hexagonal HfB<sub>2</sub> was studied in SCAN, where its cell volume per atom equals 10 Å³ per atom. As measured, it has a volume of 9.90 Å³/atom (diffraction). Cu<sub>2</sub>RuNi [I4/mmm] was studied in MACE-MPA-0 (machine-learned potential), where its heat of formation equals 0.3 eV/atom. ZnCa<sub>2</sub>N<sub>2</sub> [I4/mmm] (+1.6% biaxial strain in the (001) plane) was studied in DFT-PBEsol, where its directional harmonic mean hole mass ⟨1/m<sub>h</sub>*⟩⁻¹ equals 0.765 m_e, its total energy per atom referenced to zero strain equals 4.035 meV atom⁻¹ and its mean biaxial stress (tension positive) equals 2.618 GPa. Within PBE0@PBE, ZnSe [Cmc2<sub>1</sub>] is found to have a calculated band gap of 3.1 eV. As measured, ZnSe (cubic, F-43m) has a band gap of 2.67 eV (300 K). 15R-SiC [R3m] was studied in MEAM (force field), where its cell volume per atom equals 10 Å³ per atom. When SiC (P3m1) is measured, the volume is 10.34 Å³/atom (diffraction). Within DFT-PBEsol, cubic ReO<sub>3</sub> [Pm-3m] (-2.25% uniaxial strain along [110], other dimensions held) (remark: without LO-TO splitting) is found to have a top zone-centre optical mode of 788 cm⁻¹. ZnTe [P63/mmc] was studied in DFT (LDA), where its heat of formation equals -0.1 eV/atom. Experiment gives ZnTe (F-43m) a formation enthalpy of -28.1 kcal/mol (298 K). Within PBE+D3, ZnMgO<sub>2</sub> [R3m] (+1.5% biaxial strain in the (0001) plane) is found to have a cell volume per atom of 12 Å³ per atom. Within DFT-PBEsol, InScN<sub>2</sub> [R3m] (remark: without LO-TO splitting) is found to have a top zone-centre optical mode of 587 cm⁻¹. Al<sub>2</sub>GaAsSb<sub>2</sub> [I-4m2] was studied in DFT-PBEsol, where its bulk elastic modulus equals 58 GPa. Al<sub>4</sub>P<sub>3</sub>N [P-43m] was studied in PET-OMAD-S (machine-learned potential), where its bulk elastic modulus equals 101 GPa. zinc-blende InP [F-43m] was studied in GW (G0W0 from PBE), where its calculated band gap equals 1.2 eV. When InP (F-43m) is measured, the band gap is 1.34 eV (298 K). NaTl-type CdLi was studied in PET-OMAD-S (machine-learned potential) (remark: without LO-TO splitting), where its top zone-centre optical mode equals 333 cm⁻¹. Janus SnSSe (+3% biaxial strain in the (0001) plane, other dimensions held) was studied in DFT-HSE06, where its calculated smallest direct gap equals 1.484 eV. Within DFT-PBEsol, Pb<sub>2</sub>TeSe [P4/mmm] is found to have a bulk elastic modulus of 49 GPa. Within DFT-r2SCAN, Ga<sub>2</sub>Al<sub>2</sub>Ca [P-3m1] is found to have a heat of formation of -0.2 eV/atom. LaPb3 [Pm-3m] was studied in DFT-PBE, where its D(E) averaged from about 0.2 eV below to about 0.2 eV above E<sub>F</sub> equals 0.685 states/eV per atom. 2H-Ge was studied in Tersoff (force field), where its cell volume per atom equals 23 Å³ per atom. Experiment gives Ge (Fd-3m) a volume of 22.64 Å³/atom (298 K, diffraction). Within DFT-r2SCAN, Nb<sub>2</sub>TaC<sub>3</sub> [P-3m1] is found to have a minimum optical phonon frequency ω<sub>min</sub> at the Γ point (imaginary modes negative) of 114.0 cm⁻¹. Ir (+1.5% biaxial strain in the (001) plane) was studied in GFN1-xTB (tight binding), where its cell volume per atom equals 15 Å³ per atom. Measurements on unstrained Ir (Fm-3m) find a volume of 14.15 Å³/atom (diffraction). L12 Cu3Pd [Pm-3m] was studied in PET-OMAD-S (machine-learned potential), where its cell volume per atom equals 12 Å³ per atom. Measurements on it find a volume of 12.56 Å³/atom (diffraction). Within DFT-PBEsol, TiW2N3 [P-6m2] is found to have a c-axis resistivity–mean free path product of 16.57 10⁻¹⁶ Ω m². Within DFT-PBEsol, BN [F-43m] (-0.5% biaxial strain in the (001) plane) is found to have a mass per unit volume of 3.539 g/cm³, an average nearest-neighbour interatomic distance of 1.558 angstrom, a shortest N nearest-neighbour distance of 1.558 angstrom, a longest N bond length in the first coordination shell of 1.558 angstrom and a strain perpendicular to the (001) plane of 0.230 %. When unstrained BN (c-BN, F-43m) is measured, the density is 3.487 g/cm³ (298 K). Within PW91, B<sub>2</sub>AsSb [P-4m2] (+2.4% biaxial strain in the (001) plane) is found to have a calculated smallest direct gap of 0.643 eV.